tetragonal BaZnAsF (P4/nmm, #129) by hybrid DFT (HSE06) => calculated energy gap 1.1 eV
YbHg2P2 (P-3m1) by hybrid DFT (HSE06) => calculated energy gap 0.0 eV
trigonal LaRuSbO6 (P312, #149) by DFT-PBEsol (remark: doubtful: the gap is so narrow that the bands may be crossed or inverted) => calculated energy gap 0.0 eV
trigonal Sr3Fe3Si2NbO14 (P321, #150), moments aligned in the same direction by hybrid DFT (HSE06) => calculated energy gap 3.7 eV
orthorhombic CsAg2CdF5 (Immm, #71) by SCAN => calculated energy gap 1.7 eV
tetragonal CaTiN2 (I-42d, #122) by MS1 => calculated energy gap 3.0 eV
tetragonal Ag2Al3 (I4/mmm, #139), lattice fixed to that of Ru2Al3 by hybrid DFT (HSE06) => calculated energy gap 0.0 eV
orthorhombic perovskite YScO3, uniaxially strained by -3% along [001] by TASK => calculated energy gap 5.9 eV [experiment: YScO3 (amorphous): band gap 6.0 eV (film)]
Cu2Ga2STe3 (P1), P1 order with 50% unlike pairs by AK13 => calculated energy gap 1.0 eV
trigonal InTe2 (P-3m1, #164) by HSEsol => calculated energy gap 0.0 eV
orthorhombic PbCd2SnS4 (Pmmm, #47) by DFT (r2SCAN) => calculated energy gap 0.0 eV
monoclinic V2Se3 (C2/m, #12), uniaxially strained by +1.6% along [010] by vdW-DF2 => calculated energy gap 0.0 eV
trigonal In2Al4As5Sb (P3m1, #156), under 8 GPa by PBEsol+D3 => calculated energy gap 0.4 eV
BiScO3 (R3c) by hybrid DFT (HSE06) => calculated energy gap 4.2 eV
chalcopyrite CuGaTe2, uniaxially strained by +1% along [110] by WC => calculated energy gap 0.2 eV [experiment: CuGaTe2 (I-42d): band gap 1.24 eV (300 K, p-type)]
Mn3FeB3C (Pm), +0.8% biaxial strain in the (001) plane by HISS => calculated energy gap 0.0 eV
orthorhombic CaZnO2 (Pmmn, #59), +1.2% equibiaxial strain in (001) by DFT-PBEsol => calculated energy gap 2.3 eV
rhombohedral EuNi4Sb2 (R-3m, #166) by HSE12s => calculated energy gap 0.0 eV
triclinic Ag2CdZn3Ga2S8 (P1, #1), uniaxially strained by +3% along [010] by HSEsol => calculated energy gap 2.5 eV
SrCd2P2 (P-3m1) by hybrid DFT (HSE06) => calculated energy gap 1.5 eV [experiment: band gap 1.29 eV (a direct gap, at 298 K, by photoluminescence, on a powder)]
tetragonal Sc2PtAl4Ge2 (I4/mmm, #139) by DFT (LDA) => calculated energy gap 0.0 eV
tetragonal Sr4In5La (P4/mmm, #123) by hybrid DFT (HSE06) => calculated energy gap 0.0 eV
In2CrO6 (I-42m) by hybrid DFT (HSE06) => calculated energy gap 3.1 eV
trigonal Pb6IrO (P-31m, #162) by DFT (r2SCAN) => calculated energy gap 0.0 eV